Simulation summary

Crystal	Space group	Method	Highest energy above the Pourbaix hull per Ni atom at pH 14 for potentials from −0.2 to 0.2 V [eV]
Ni$_{3}$TlBiS$_{2}$	R$\bar{3}$m	derived from a Pourbaix diagram (r²SCAN, with tabulated energies of ions and oxides)	0.26